DFT results

DFT-r2SCAN gives the (10-10) surface of α-Ti (space group P63/mmc, No. 194) a WF of 3.87 eV. As measured, Ti (P63/mmc) has a work function of 4.33 eV.

DFT-PBE gives the (110) surface of CsCl-type NiBe (no spin) a WF of 5.15 eV.

an independent-particle absorption spectrum (r²SCAN+rVV10, shifted to HSE06's gap) gives grossite CaAl4O7 (gap: HSE06, wavelength: 589, thickness: 500) a constringence of 65.9.

RPBE gives the (10-10) surface of NiAs-type CoAs an adsorption energy of OH calculated with the RPBE functional of 0.53 eV, a Cl adsorption energy (RPBE) of -0.15 eV and a RPBE-calculated ΔE_ads(Cl) − ΔE_ads(OH) of -0.68 eV.

DFT-r2SCAN gives weberite-type Ca2Sb2O7 a cell volume per atom of 12.7 Å3/atom. As measured, Ca2Sb2O7 (Fd-3m) has a volume of 12.27 Å³/atom (diffraction).

DFT-r2SCAN predicts that PaSiTe (space group Pmma) has a maximum local moment m_max of 0.70 μ_B, a magnetization of 0.09 T and an absolute value of the spin polarization at EF of 31 %.

r²SCAN+rVV10 predicts that InTe2 (space group R-3m, No. 166) has a total magnetic moment per atom of 0.00 μ_B/atom.

DFT-r2SCAN predicts that CsHf2N3 (space group P-3m1, No. 164) has an area fraction of the dominant facet family in the Wulff shape of 65 %, an elongation ratio of the Wulff shape of 1 and an ECS sphericity of 0.57.

PBEsol predicts that CdTe: CdTe with 1 In and 1 P added, and 1 Cd and 2 Te removed, in charge state −2, structure 7f0e36 has an energy relative to the starting structure of -0.46 eV.

r²SCAN+rVV10 predicts that Te substituting for I in NaSr6N3I4 (space group R-3m, No. 166) has a room-temperature spectral width of the acceptor emission of 0.33 eV and a defect electron-phonon coupling strength (Huang-Rhys S) of 11.3.

DFT-r2SCAN gives SrGaSnH (space group P3m1, No. 156) a total magnetic moment per atom of 0.00 μ_B/atom.

r²SCAN+rVV10 predicts that the (20-21) surface of LuHSe (space group P-6m2, No. 187) has a surface energy of 1.33 J/m^2.